crystal; space group; measured; functional; result
Au1 Ga1 Zr1; F-43m; -; r2SCAN; "density ρ 9.674 g/cm3; mean NN distance 2.712 Å; a 6.264 Å; average nearest-neighbor distance at the 4-coordinate Zr site 2.712 Å"
Pb3 S2 Se4 Sn3; P1; -; r²SCAN+rVV10; "density ρ 6.701 g/cm3; mean NN distance 2.797 Å; a 7.145 Å; cell length b 7.145 Å; unit-cell parameter c 7.975 Å; Se–neighbour distance averaged over the 3 closest atoms 2.882 Å"
SnWO5; Amm2; -; r2SCAN; "density ρ 6.518 g/cm3; mean NN distance 1.894 Å; a 3.808 Å; cell length b 3.795 Å; unit-cell parameter c 13.49 Å; average nearest-neighbor distance at the 6-coordinate Sn site 2.100 Å"
Cu2AlGaTe4; I-4; -; r2SCAN; "density ρ 5.568 g/cm3; mean NN distance 2.593 Å; a 6.038 Å; unit-cell parameter c 12.01 Å; Al–neighbour distance averaged over the 4 closest atoms 2.641 Å; Ga–neighbour distance averaged over the 4 closest atoms 2.649 Å"
MoTi3CN; Amm2; -; r2SCAN; "density ρ 5.866 g/cm3; mean NN distance 2.046 Å; a 3.082 Å; cell length b 7.010 Å; unit-cell parameter c 6.959 Å; average nearest-neighbor distance at the 3-coordinate Mo site 2.117 Å"
Y2SnN2; I4/mmm; -; PBEsol; "density ρ 6.402 g/cm3; mean NN distance 2.333 Å; a 3.410 Å; unit-cell parameter c 14.48 Å; average nearest-neighbor distance at the 2-coordinate Sn site 2.538 Å"
Au1 Se2 Y1; R-3m; -; r2SCAN; "density ρ 6.072 g/cm3; mean NN distance 2.517 Å; a 4.252 Å; unit-cell parameter c 23.25 Å; average distance from the Se site to its first coordination shell 2.401 Å"
S1 V1; P-6m2; S1 V1 (phase not stated): density = 4.89 g/cm³; r2SCAN; "density ρ 5.240 g/cm3; mean NN distance 2.378 Å; a 3.144 Å; unit-cell parameter c 3.073 Å; average nearest-neighbor distance at the 6-coordinate V site 2.378 Å"
Ag2 Ge1 S1 Te2; P3m1; -; r2SCAN; "density ρ 6.997 g/cm3; mean NN distance 2.795 Å; a 3.956 Å; unit-cell parameter c 10.08 Å; average nearest-neighbor distance at the 6-coordinate Ag site 2.870 Å"
Ta8Si3Ge; P422; -; r2SCAN; "density ρ 13.71 g/cm3; mean NN distance 2.590 Å; a 6.174 Å; unit-cell parameter c 5.098 Å; average nearest-neighbor distance at the 10-coordinate Ge site 2.644 Å"
WRuAl; P3112; -; r2SCAN; "density ρ 11.86 g/cm3; mean NN distance 2.675 Å; a 4.731 Å; unit-cell parameter c 6.759 Å; average nearest-neighbor distance at the 12-coordinate Ru site 2.741 Å"
In1 Na1 S2; R-3m; a = 3.803, c = 19.89 Å (powder, X-ray diffraction); PBEsol; "density ρ 4.045 g/cm3; mean NN distance 2.694 Å; a 3.800 Å; unit-cell parameter c 19.89 Å; average nearest-neighbor distance at the 6-coordinate Na site 2.875 Å"